Compound, Symmetry, Case, Method, Remark, Result, measured
CuPt-ordered InGaSb2(11-20) slab, -, 4.5 Å slab, DFT-r2SCAN, -, EA 3.77 eV, -
GaP, R-3m, "(0001) surface, 12.9 Å film", WC, doubtful: it includes the strain energy of another functional's geometry, surface energy per unit area 1.51 J/m2, "GaP (F-43m): surface energy = 1.5 J/m² (single crystal, (110) face, indentation bend fracture)"
Hf1 O2(100) slab, P42/nmc, 8.9 Å slab, CHGNet 0.3.0 (machine-learned potential), -, surface energy per unit area 1.16 J/m2, -
Ag2 Li1(0001) slab, P-3m1, 6.9 Å slab, DFT-PBE, -, work function Φ 4.19 eV, -
Cd1 S1, -, "(11-20)-oriented film, thickness ~8 Å, Se replacing the outermost S atoms", DFT-PBE, -, VBM depth below vacuum 5.97 eV, -
Cu2 Se2 Tl1, I4/mmm, -, DFT-r2SCAN, -, lattice constant a 3.858 angstrom; unit cell dimension c 14.30 angstrom, "a = 3.857, c = 14.041 Å (300 K, powder X-ray diffraction)"
NiAs-type PtSn, P63/mmc, "Ag substituting for Pt, 25% Ag", DFT-PBEsol, -, "near-Fermi-level density of states (DOS, window half-width ≈ 0.4 eV) 0.412 states/eV per atom", -
Al1 N2 Sc1, Cm, -, DFT-PBEsol, -, hole effective mass (harmonic mean over directions) 1.412 m_e, -
cubic ZrOS(001) slab, -, 8.5 Å slab, DFT-PBEsol, -, calculated smallest direct gap 2.208 eV, -
Au5CuSn6, P-3m1, "neutral Au vacancy (site 2 of 3), 36-atom cell", DFT-r2SCAN, -, "near-Fermi-level density of states (DOS, window half-width ≈ 0.4 eV) 0.329 states/eV per atom", -
Ge1 Si3, P3m1, "neutral vacant Si site (Va_Si) (site 7 of 9), 48-atom host supercell", DFT-PBE, doubtful, net μ_spin per cell 0.105 Bohr magnetons; maximum spin magnetic moment on a single atom 0.021 Bohr magnetons, -
N5 Ti2 Zr3, Immm, -, PET-OMat-S (machine-learned potential), -, average volume per atom 11.2 Å^3/atom, -
Bi1 O6 Pb1 Sb1, P312, -, DFT-r2SCAN, -, lattice constant a 5.473 angstrom; unit cell dimension c 5.345 angstrom, -
trigonal Te, P3121, -, DFT (LDA), -, average volume per atom 31.4 Å^3/atom, volume = 33.77 Å³/atom (diffraction)
H2 O4 Si1 Zn1, Pm, "Sb-for-Si substitution (Sb_Si), 1 out of 4", DFT-PBEsol, -, substitution energy E_sub 4.94 eV, -
O4 Sn1 Zr1, Pmma, -, DFT-PBEsol, -, electron effective mass 0.94 m_e, -